Calculated properties

In the lab, unstrained ZnBi2O6 (trirutile, P42/mnm) shows a = 4.841, c = 9.751 Å (X-ray diffraction). ZnBi₂O₆ in P4₂/mnm ((001) biaxial strain, ε = +3%) was studied in PBE, where its length of lattice vector a equals 5.088 Å, its c equals 9.728 Å, its density equals 7.642 g/cm3, its mean nearest-neighbor separation equals 2.125 Å, its min. O–1NN distance equals 2.110 Å and its largest O–ligand distance in the first coordination shell equals 2.216 Å.
When Cu (Fm-3m) is measured, the volume is 11.81 Å³/atom (diffraction). copper (Cu) was studied in LDA, where its V/N equals 10.9 Å^3/atom.